DFT results

- SnGeSeTe (space group R3m), (11-20) surface, 8.3 Å film: PBEsol surface energy 0.32 J m⁻²
- Ga4As3P (space group P-43m): LDA formation energy per atom -0.35 eV/atom
- M'-type dysprosium tantalate: PBEsol (remark: not the ground state; doubtful: the cells may be in different spin or electronic states, so their differences needn't come from the stated change) atomic volume 12.2 A^3/atom; vs expt.: volume = 12.36 Å³/atom (diffraction)
- Mg₂GeSiN₄ (space group Pc, no. 7): SevenNet-0 (machine-learned potential) B_0 158 GPa
- Cd₆SSe₅ (space group Cm, no. 8), neutral point defect V_Cd (site 4 of 6), 24 atoms per supercell: r2SCAN mean radial displacement of the defect's first coordination shell (positive outward) -0.069 Å, largest displacement of a host atom 0.117 Å
- α-quartz beryllium fluoride (space group P3₁21, no. 152), (0001) surface, film thickness 12.2 Å: r2SCAN nearest-neighbor distance averaged over all atoms 1.512 Å, film thickness t from the outermost nuclear positions 11.23 Å, smallest interatomic separation 1.401 Å
- PtCrSb₂ (space group P3̄m1, no. 164), (101̄0) surface, film thickness 3.6 Å: PBEsol surface energy 0.84 J m⁻²
- RuNiSi₂ (space group Pmn2₁, no. 31), (100) surface, film thickness 7.5 Å: PBEsol surface energy 2.28 J m⁻²
- GeSnO₄ (space group Cmmm, no. 65), point defect Bi_Ge, sublattice concentration 1/4: r²SCAN+D3(BJ)-ATM ΔE_sub 3.23 eV
- SnGe (space group P6₃mc, no. 186), neutral point defect Oᵢ, 36 atoms per supercell: PBEsol largest displacement of a host atom 0.481 Å
- BaSeS3 (space group P21/m), (100) surface, 21.7 Å film: PBEsol+D3 electron affinity χ 3.88 eV
- LaBiAl₂O₆ (space group I4̄2m, no. 121): HSE06@PBE theoretical largest E_g near the Fermi energy 3.910 eV, theoretical HOMO-LUMO energy gap ΔE_HL 3.910 eV
- pyrochroite H2MnO2 (space group P-3m1), sheet, 2 layers: LDA+U (remark: not the ground state) net magnetic moment μ 1.00 μB per atom
- MgMn2Ir (space group Ama2): PBE (remark: not the ground state; doubtful) formation energy per atom 0.03 eV/atom
- HfPtSi (space group Pnma, no. 62): PBEsol unit-cell parameter a 6.540 Å, length of lattice vector b 3.873 Å, unit cell dimension c 7.504 Å, mass density 14.04 g/cm3, nearest-neighbor distance averaged over all atoms 2.554 Å, smallest interatomic separation 2.467 Å; vs expt.: a = 6.55, b = 3.881, c = 7.505 Å (quoted from experiment, on the paper's own axes)
- CoCu (space group C2/m): PBEsol N(E) within ~0.2 eV of E_F 0.953 states/eV per atom, electron spin polarization in an energy window around E_F -62.55 %, maximum site-projected spin moment 1.616 Bohr magnetons
- NbSb2 (space group C2/m): PBEsol smallest interatomic separation 2.791 Å
- Cu2S (space group P43212), (001) surface, 7.8 Å film: PBEsol+D3(BJ) electron affinity χ 3.71 eV; vs expt.: Cu2S (P21/c): electron affinity = 4.25 eV (p-type)
- CdHgBe₂S₄ (space group P3m1, no. 156): PBE+D3(BJ) (remark: doubtful: it includes the strain energy of another functional's geometry) formation energy per atom -0.63 eV/atom
- Ga3AlP2As2 (space group R3m), (11-20) surface, 9.8 Å film: r2SCAN ionisation energy 5.47 eV
- K₂Be₂AsP (space group P6̄m2, no. 187): PET-MAD-S 1.6 (machine-learned potential) atomic volume 21.7 A^3/atom
- In₃PAs₂ (space group P3m1, no. 156), (112̄0) surface, film thickness 6.4 Å: PBEsol ionisation energy 5.01 eV
- In₄Se₃S (space group Cm, no. 8): r²SCAN+D3(BJ) average interlayer spacing 8.376 Å
- CdZnTe2 (space group P3m1), (11-20) surface, 4.4 Å film: HSE06 electron affinity χ 2.80 eV
- Ti₂GaSi, (010)-oriented slab, ~10 Å thick, indexed on the ordered crystal's axes, outermost Ga replaced by Al: PBE net magnetic moment μ 0.21 μB per atom
- CdHg2Zn2Te5 (space group Cm), (010) surface, 8.8 Å film: PET-OMat-S (machine-learned potential) surface energy 0.15 J m⁻²
- GeSb₂Se₂Te₂ (space group R3m, no. 160), nanosheet, 2L: LDA (remark: doubtful: the gap is so narrow that the bands may be crossed or inverted) theoretical VBM–CBM gap 0.04 eV
- SnSi₂Ge₃ (space group Imm2, no. 44), (010) surface, 12.1-Å-thick slab passivated with hydrogen: HSE06@PBE theoretical VBM–CBM gap 1.17 eV
- wurtzite CdO (space group P63mc), (11-20) surface, 7.3 Å film: r²SCAN+D4 theoretical VBM–CBM gap 1.02 eV; vs expt.: bulk CdO (Fm-3m): optical gap = 2.1 eV (mostly optical data, may exceed electronic gap)
- Cs₄NaLiCo₂F₁₂ (space group R3m, no. 160): PBEsol (remark: doubtful: the cell and its end members may not have kept one structure) ΔH_mix relative to Cs₂NaCoF₆ (R3̄m) and Cs₂LiCoF₆ (R3̄m) 0.525 meV per atom
- zincblende zinc telluride, (110) surface, film thickness 10.9 Å: LDA surface energy 0.48 J m⁻²; vs expt.: surface energy = 0.56 J/m² ((110) face, fracture energy, fracture experiments)
- CaGa2As2 (space group R-3m), (11-20) surface, 4.0 Å film: rev-vdW-DF2 ionisation energy 4.23 eV